First-principles data

| Formula | Space group | System | Method | Remark | Result | experiment |
|---|---|---|---|---|---|---|
| Sc3TiO6 | P-62m | on the lattice of Y3TiO6 | r²SCAN | - | magnetic moment 0.06 Bohr magnetons per atom | - |
| Y3ScCu4 | Im-3m | -0.5% biaxial strain in the (111) plane | GGA-PBEsol | - | density of states within about 0.2 eV of the Fermi energy 0.633 states/eV per atom; ΔE vs. the undeformed cell 0.496 meV atom⁻¹; average in-plane stress (σxx + σyy)/2 (tensile > 0) -0.762 GPa | - |
| orthorhombic Co₆Rh | Cmcm | - | GGA-PBEsol | - | formation energy from the elements 0.29 eV per atom | - |
| monoclinic Al₃In₂NAs₄ | Cm | - | MACE-MPA-0 (machine-learned potential) | - | Debye temperature (elastic) 297.6 K | - |
| orthorhombic TiK₂TeO₆ | Amm2 | - | r²SCAN | - | density of states within about 0.2 eV of the Fermi energy 0.049 states/eV per atom | - |
| Mo₂S₃Te | - | two-dimensional crystal | GGA-PBEsol | - | directionally averaged hole effective mass (harmonic mean) 1.834 m_0 | - |
| Cs2PbGeBr6 | P4/mmm | - | GGA-PBEsol | - | volume per atom 36.8 Å³ per atom | - |
| tetragonal CuBiSeO | P4/nmm | at 5 GPa | r²SCAN | without LO-TO splitting | top zone-centre optical mode 444 cm^-1 | - |
| rhombohedral Pb₄SnCGe₄ | R3m | - | PET-OMAD-S (machine-learned potential) | - | Hill-averaged shear modulus GH 18.12 GPa; isotropic Young's modulus in the Voigt–Reuss–Hill (VRH) scheme 48.11 GPa; elastic tensor component C11 73.04 GPa; elastic tensor component C12 35.96 GPa; elastic tensor component C13 28.49 GPa; elastic tensor component C33 87.01 GPa | - |
| orthorhombic Si₂GeSn | Pmm2 | +1% uniaxial strain along [001] | PBE0 | doubtful: the step to a band edge, which was taken from another method's bands, may not hold here | calculated direct band gap 1.583 eV | - |
| tetragonal NaInO | P4₂22 | - | r²SCAN | - | density of states within about 0.4 eV of the Fermi energy 0.260 states/eV per atom | - |
| ZrSiO4 | I41/amd | - | MACE-MPA-0 (machine-learned potential) | - | volume per atom 11.4 Å³ per atom | volume = 10.90 Å³/atom (diffraction) |